Calculated properties

A nanosheet of bismuth triselenide (biaxially strained in plane by +0.8%) was studied in PBEsol, where its mean nearest-neighbour distance equals 2.774 Å, its out-of-plane distance between the outermost atoms equals 6.127 Å, its shortest Bi–neighbor distance in the first coordination shell equals 2.707 Å and its longest center-to-vertex distance in the Bi coordination polyhedron equals 3.160 Å.
Within PBEsol, wurtzite gallium(III) arsenide [#186] (biaxially strained by -2% in the (10-10) plane) is found to have a c lattice constant of 6.443 Å, a crystallographic density Dx of 5.458 g/cm^3, a mean nearest-neighbour distance of 2.423 Å, a shortest Ga–neighbor distance in the first coordination shell of 2.423 Å, a longest center-to-vertex distance in the Ga coordination polyhedron of 2.440 Å and a strain perpendicular to the (10-10) plane of 1.188 %. In the lab, unstrained GaAs (F-43m) shows a density of 5.3 g/cm³ (298 K). In the lab, unstrained GaAs (P63mc) shows a = 3.989, c = 6.564 Å (powder).